1. trigonal silicon diselenide (P3221, No. 154): r2SCAN average volume per atom 25.7 Å3/atom; vs measured: SiSe2 (Ibam): volume = 28.28 Å³/atom (diffraction)
2. orthorhombic MnCo2In3 (Cmmm, No. 65): r2SCAN (remark: without LO-TO splitting) highest phonon wavenumber at q = 0 (without LO–TO splitting) 267 cm⁻¹